Calculated properties

Task: estimate the r2SCAN meta-GGA result for BaPtSn in P213.
Answer: volume 30.4 Å³/atom

Task: estimate the DFT (PBEsol) result for SrTa2Nb2O11 in Cm.
Answer: formation energy -2.89 eV/atom

Task: estimate the M06-HF result for Ag2KAsCl6 in R-3.
Answer: calculated band gap 8.69 eV

Task: estimate the HSE06 hybrid DFT result for monoclinic ScOF in P21/c.
Answer: calculated smallest direct gap 6.458 eV

Q: What does HSE06 hybrid DFT give for MoCs2Br5I in I4mm (-0.75% biaxial strain in the (001) plane) (remark: doubtful: the run may have ended in a false, metastable or unconverged electronic or spin state)?
A: The largest spin moment on one atom is 1.863 μB.

Task: estimate the HSE06 hybrid DFT result for ZnCd2Mg3Te6 in P-4m2.
Answer: lattice constant a 4.550 Å, lattice constant c 19.36 Å, density 4.677 g/cm³, mean distance to the nearest neighbour 2.774 Å, shortest distance from Zn to its first shell of neighbours 2.703 Å and longest distance from Zn to its first shell of neighbours 2.703 Å

Task: estimate the DFT (PBEsol) result for MgZn3Se4 in P-4m2.
Answer: calculated band gap 1.48 eV

Q: What does HSE06 hybrid DFT give for AgTi in P4/mmm?
A: The formation energy is 0.21 eV/atom.
In experiments on AgTi (P4/nmm), the formation enthalpy is -3.199 kJ/mol (powder, direct synthesis calorimetry).

Q: What does r2SCAN meta-GGA give for CuCa2SrSi2O8 in P-3m1?
A: The magnetic moment is 0.07 μB/atom.

Q: What does HSEsol give for CdSe in Fm-3m (+3.6% shear strain between [110] and [001])?
A: The energy relative to the unstrained cell is 2.883 meV/atom and the shear stress is 1.151 GPa.

Task: estimate the r2SCAN meta-GGA result for AuLiH2S2 in Pm (at 9 GPa).
Answer: calculated smallest direct gap 1.200 eV

Task: estimate the r2SCAN meta-GGA result for Ga3AgAsPSe2 in P2 (P2 order).
Answer: volume 23.1 Å³/atom